Simulation summary

DFT-PBE predicts that AlCN4Nb4 (space group R3m, rhombohedral) (under 7.5 GPa pressure) has a mean atomic volume of 10.3 Å³ per atom. DFT-PBE gives Cs2Ge3O9Ti (space group P6_3/m, hexagonal) (under biaxial strain of -1.5% in the (0001) plane) a mean atomic volume of 16.0 Å³ per atom. In the lab, unstrained Cs2Ge3O9Ti (P63/m) shows a volume of 15.46 Å³/atom (diffraction). EAM (force field) predicts that WMoCo6 (space group P-6m2) (-1% uniaxial strain along [0001]) has a mean atomic volume of 12.1 Å³ per atom. DFT-r2SCAN predicts that an atomically thin sheet of Se8Sn3Ta (under an in-plane biaxial strain of +2%) (remark: doubtful) has a density of states N(E) averaged over approximately EF ± 0.2 eV of 0.247 states/eV per atom. DFT-PBEsol predicts that Cd3Se2Te (space group I4/mmm, tetragonal) has a formation energy of -0.38 eV atom⁻¹. DFT-PBEsol gives Bi3Ni4Sb (space group P-6m2, hexagonal) a mean atomic volume of 18.4 Å³ per atom. DFT-PBEsol predicts that Bi4CaMn2Sr (space group P4mm, tetragonal) (ε_[100] = -2.4%, uniaxial) (remark: not the ground state) has a spin polarization P close to the Fermi level of -23.08 %, a largest local magnetic moment (spin contribution) of 3.789 Bohr magnetons, an energy relative to the unstrained structure of 2.747 meV/atom and a uniaxial stress (+ tensile, − compressive) of -1.384 GPa. HSE06@PBE gives a sheet of W2SnS5Se a calculated lowest direct bandgap of 0.796 eV. DFT (LDA) gives TaWGa6 (space group C2/m) a density of states N(E) averaged over approximately EF ± 0.2 eV of 0.461 states/eV per atom. DFT-PBEsol gives AuCu6 (space group R-3m, rhombohedral) (ε_[0001] = -1.5%, uniaxial) a mean atomic volume of 12.3 Å³ per atom. PET-OMAD-S (machine-learned potential) predicts that Bi3Sb (space group R3m, rhombohedral) (under biaxial strain of +0.5% in the (0001) plane) has a mean atomic volume of 33.4 Å³ per atom. DFT-r2SCAN predicts that Ba3O9Ti2Zr (space group Cmm2, orthorhombic) (under biaxial strain of -0.8% in the (100) plane) has an energy relative to the unstrained structure of 1.887 meV/atom and an average in-plane stress (σxx + σyy)/2 (tensile > 0) of -2.418 GPa. DFT-PBEsol gives MgO3Zn2 (space group R3, rhombohedral) (under 5 GPa pressure) a me* of 0.23 m0. DFT-PBEsol predicts that InN2Y (space group P4/mmm, tetragonal) has a mass density of 7.088 g/cm^3 and an average nearest-neighbor distance of 2.385 angstrom. PET-OMat-S (machine-learned potential) predicts that alpha′-Ag3In (space group Pm-3m, cubic) has a softest optical mode frequency at q = 0 (negative if unstable) of 84.55 1/cm. DFT-PBEsol predicts that Ni3PdSn4 (space group Pm, monoclinic) has a calculated bandgap energy of 0.00 eV. WC predicts that GeSi3TaW (space group Cm, monoclinic) has a density of states N(E) averaged over approximately EF ± 0.2 eV of 0.238 states/eV per atom. DFT-PBEsol predicts that LaScFe4 (space group F-43m) has a magnetization M of 1.12 μB/atom. DFT-r2SCAN gives CaH4Rb2 (space group I4/mmm, tetragonal) (under biaxial strain of -2% in the (110) plane) a unit-cell parameter a of 4.462 angstrom, a lattice parameter c of 14.48 angstrom, a mass density of 2.478 g/cm^3, an average nearest-neighbor distance of 2.414 angstrom, a d_min(Rb–first shell) of 2.821 angstrom and a first-shell Rb bond distance (max.) of 3.206 angstrom. When unstrained CaH4Rb2 (I4/mmm) is measured, a = 4.498, c = 14.829 Å (diffraction). DFT-PBEsol gives BaFe2HfO6 (space group R3) (-2.4% biaxial strain in the (0001) plane) a mean atomic volume of 11.7 Å³ per atom. DFT-PBE predicts that HfPRu (space group P-62m, hexagonal) (under biaxial strain of -3% in the (11-20) plane) has a calculated bandgap energy of 0.00 eV. In experiments on unstrained HfPRu (P-62m), the band gap is 0 eV (a metal, no gap). PET-OMat-S (machine-learned potential) gives ordered Mg0.4Zn0.6O (space group R3m, rhombohedral) ((0001) plane strained biaxially by -2.4%, remaining dimensions unchanged) an energy relative to the unstrained structure of 13.61 meV/atom and an average in-plane stress (σxx + σyy)/2 (tensile > 0) of -7.712 GPa. B3LYP gives O6SnSr2Ti (space group I4/m, tetragonal) (lattice fixed to that of Sr2HfSnO6) a calculated lowest direct bandgap of 4.135 eV. DFT-PBEsol gives ordered Hf0.25Zr0.75Se2 (space group P-43m, cubic) a mass density of 6.473 g/cm^3, an average nearest-neighbor distance of 2.657 angstrom, a unit-cell parameter a of 6.527 angstrom and an average first-shell bond length around the Se site of 3.061 angstrom.